r2SCAN+rVV10 run on LiB(OH)4 in P21 finished: average volume per atom = 7.8 Å3/atom; vs expt.: LiB(OH)4 (Pbca): volume 7.80 Å³/atom (diffraction)
DFT (r2SCAN) run on U2PS in R-3m finished: average volume per atom = 22.5 Å3/atom
r2SCAN0 run on TlB2F7 in C2 finished: average volume per atom = 14.7 Å3/atom
DFT (r2SCAN) run on V4NiP in I422 finished: average volume per atom = 12.4 Å3/atom
DFT (r2SCAN) run on PbBiO2F in Pm finished: average volume per atom = 18.3 Å3/atom
DFT (r2SCAN) run on GdRu4Sn6 in I-42m finished: average volume per atom = 21.1 Å3/atom
DFT (PBE) run on CsAuUTe3 in Cmcm finished: average volume per atom = 36.9 Å3/atom
DFT (r2SCAN) run on Na3CuTe2 in Ibam finished: average volume per atom = 27.8 Å3/atom
r2SCAN+rVV10 run on LuHgAsTe in P3m1 finished: average volume per atom = 27.8 Å3/atom
DFT (PBE) run on LaTiO3 in R-3c finished: average volume per atom = 12.4 Å3/atom; vs expt.: LaTiO3 (Pm-3m): volume 12.05 Å³/atom (diffraction)
DFT (PBE) run on AlF3 in Pm-3m finished: average volume per atom = 12.1 Å3/atom; vs expt.: AlF3 (R-3c): volume 10.90 Å³/atom (diffraction)
DFT (r2SCAN) run on MgZnO2 in P3m1 finished: average volume per atom = 10.7 Å3/atom
DFT (PBEsol) run on Li3CuSbO5 in P-1 finished: average volume per atom = 9.6 Å3/atom
DFT (r2SCAN) run on LiSrYF6 in P3 finished: average volume per atom = 12.3 Å3/atom
DFT (r2SCAN) run on Rb2CuTaSe4 in Fddd finished: average volume per atom = 31.5 Å3/atom; vs expt.: volume 31.01 Å³/atom (diffraction)
DFT (r2SCAN) run on Ni8VS8 in Fm-3m finished: average volume per atom = 14.6 Å3/atom